crystal	space group	theory	bulk modulus B [GPa]	measured
FeB-type YNi	Pnma	PBE	78	-
cubic Cs₂SiF₆	Fm3̄m, no. 225	r2SCAN	20	-
tetragonal YPd₂Ga₂	I4/mmm, no. 139	r2SCAN	109	-
orthorhombic ScMo₂Sn₆	C222, no. 21	r2SCAN	109	-
monoclinic Tl₂Pt₃S₄	P2/m, no. 10	r2SCAN+rVV10	66	-
alpha-Sr₃(PO₄)₂	R3̄m, no. 166	r2SCAN	96	bulk modulus = 89.5 GPa (powder, room-temperature synchrotron XRD in multianvil press to 20 GPa)
hexagonal YCuSi	P6̄2m, no. 189	PBE	96	-
hexagonal BaAu₂	P6/mmm, no. 191	PBE	45	-